Computed values

When D022 VPd3 (I4/mmm, No. 139) (+4.5% shear strain between [100] and [001]) is calculated with PBEsol+SOC, the magnetic moment is 0.12 μB per atom. When Ru3AgNi2 (P3m1, No. 156) is calculated with PET-OMat-S (machine-learned potential), the shear modulus (Hill average) is 89.84 GPa, the Young's modulus (Hill average) is 234.6 GPa, the elastic constant C11 is 369.5 GPa, the elastic constant C12 is 147.8 GPa, the elastic constant C13 is 111.9 GPa and the elastic constant C33 is 333.7 GPa. When Pb4SnSe3Te2 (R3m, No. 160) is calculated with HSE06 hybrid DFT (remark: doubtful: the cells may differ in a second way, such as a distortion that only some of them made, so their differences needn't come from the stated change), the calculated smallest direct gap is 0.743 eV. We ran r2SCAN meta-GGA on KPbF3 (Pmmn, No. 59) and found that its volume is 20.4 Å³ per atom. When Ag2Au2SnPbO4 (C2) (-1% biaxial strain in the (001) plane) is calculated with r2SCAN meta-GGA, the calculated smallest direct gap is 1.181 eV. We ran HSE06 hybrid DFT on Rb2Cu2OSe (Amm2, No. 38) and found that its calculated smallest direct gap is 2.318 eV. When YLaAl2Si2 (P-3m1) is calculated with r2SCAN meta-GGA (remark: doubtful), the Drude plasma energy (in the basal plane) is 2.922 eV. When BaLa (Cmmm, No. 65) is calculated with WC (remark: without LO-TO splitting), the highest zone-center phonon is 94 cm⁻¹. When Zn4S2SeTe (Pm) is calculated with WC (remark: doubtful: it includes the strain energy of another functional's geometry), the formation energy is -0.65 eV per atom. When Ba3Fe2PbS9 (P-3m1, No. 164) is calculated with HSE06 hybrid DFT, the density of states within about 0.4 eV of the Fermi level is 0.246 states/eV per atom, the spin polarisation near the Fermi level is 45.66 % and the largest spin moment on one atom is 3.684 μB. We ran PET-OMAD-S (machine-learned potential) on ordered Sc0.5In0.5N (R-3m, No. 166) (at 15 GPa) and found that its mean lattice thermal conductivity at 300 K is 21.68 W/(m K), its lattice thermal conductivity across the c axis at 300 K is 23.75 W/(m K), its lattice thermal conductivity along the c axis at 300 K is 17.55 W/(m K) and its mean lattice thermal conductivity at 300 K with a single isotope of each element is 21.72 W/(m K). We ran TM on Ti2Ta4CN5 (P3m1, No. 156) and found that its magnetic moment is 0.12 μB per atom. We ran DD-RSH-CAM on KLiPdCl6 (P312, No. 149) (-2.4% biaxial strain in the (11-20) plane) and found that its calculated smallest direct gap is 4.255 eV. We ran DFT (PBEsol) on CaZn5Te6 (P3m1, No. 156) (remark: without LO-TO splitting) and found that its highest zone-center phonon is 245 cm⁻¹. When ZnAgCu (P3m1, No. 156) is calculated with r2SCAN meta-GGA, the resistivity from phonons at 300 K (in the basal plane) is 5.077 μΩ cm, the resistivity from phonons at 300 K (along c) is 4.458 μΩ cm and the electron-phonon coupling constant λ is 0.328. We ran r²SCAN+D3(BJ) on AuO2F6 (P-1, No. 2) (at 1 GPa) and found that its lattice constant a is 4.891 Å, its lattice constant b is 4.951 Å, its lattice constant c is 5.008 Å, its density is 5.072 g/cm³, its mean distance to the nearest neighbour is 1.735 Å and its shortest distance from O to its first shell of neighbours is 1.135 Å. Experiment gives AuO2F6 (P-1) a = 4.933, b = 4.973, c = 5.006 Å (diffraction, on the paper's own axes).